copper manganese molybdenum oxide (Cu$_{16}$MnMo$_{7}$O$_{32}$) (#1)
functional: DFT-r2SCAN
heat of formation: -1.34 eV per atom

rock-salt MgSe (#225), As-for-Se substitution
functional: the study of a defect (r2SCAN, against HSE06's band edges)
defect formation energy at mid-gap under the most favorable growth conditions: 0.83 eV

perovskite KMgF3 (Pm-3m), (110) surface
functional: DFT-r2SCAN
specific surface energy: 0.87 J/m2

scandium rhenium antimonide (Sc$_{6}$ReSb$_{2}$) (#189)
functional: r2SCAN+rVV10
total magnetic moment per atom: 0.00 μB/atom

nickel manganese oxide (Ni$_{2}$Mn$_{3}$O$_{8}$) (#31)
functional: r2SCAN+U+rVV10
mean atomic volume: 9.9 Å³ per atom

copper hafnium oxide (CuHf$_{15}$O$_{32}$) (#1)
functional: PBE0
mean atomic volume: 11.1 Å³ per atom

P2 S8 Zn3 (#118)
functional: DFT-HSE06
calculated direct band gap: 3.40 eV
measured: band gap = 3.12 eV (optical)

niobium germanide (Nb$_{3}$Ge$_{2}$) (#127), (201)-oriented surface
functional: DFT-PBEsol
specific surface energy: 2.01 J/m2

Nd-Au-Bi compound Nd$_{3}$Au$_{3}$Bi$_{4}$ (#220)
functional: HSE06+D3
heat of formation: -0.93 eV per atom

Hf-Bi compound Hf$_{2}$Bi (#139), (001)-oriented surface
functional: DFT-r2SCAN
remark: on (001), next to Hf
r2SCAN activation energy for NH$_{3}$ dissociation from the gas phase: 0.53 eV
kinetic barrier to dissociation of surface-bound NH$_{3}$ with the r2SCAN meta-GGA: 1.57 eV
r2SCAN transition-state energy for NH$_{3}$ dissociation: 0.534 eV

uranium rhodium germanide (URhGe) (#62)
functional: DFT-r2SCAN
total magnetic moment per atom: 0.00 μB/atom
measured: saturation moment per atom = 0.13 μB (ordered moment, per U)

CuPt-ordered GaAlAs2 (R3m), (11-20) surface
functional: the study of adsorption in HSE06 (starting from r2SCAN's structures)
E$_{ads}$ of CO (HSE06): -0.51 eV

ordered Hg$_{0.5}$Zn$_{0.5}$SnSb$_{2}$ (100) (#82)
functional: r2SCAN+rVV10
specific surface energy: 0.52 J/m2

V36Rh17GeC18 (P-6m2)
functional: DFT-r2SCAN
mean atomic volume: 11.4 Å³ per atom

hafnium tantalum nitride (HfTa$_{2}$N) (#129), Cl interstitial
functional: DFT-r2SCAN
Δμ$_{tot}$ of the cell upon incorporation of a single Cl atom: 0.00 Bohr magnetons

Cd1 Cu2 Se2 Si1 Te2 (#5), neutral vacancy on the Se sublattice, Se-rich
functional: r2SCAN+rVV10
defect formation enthalpy ΔH$_{f}$: 2.63 eV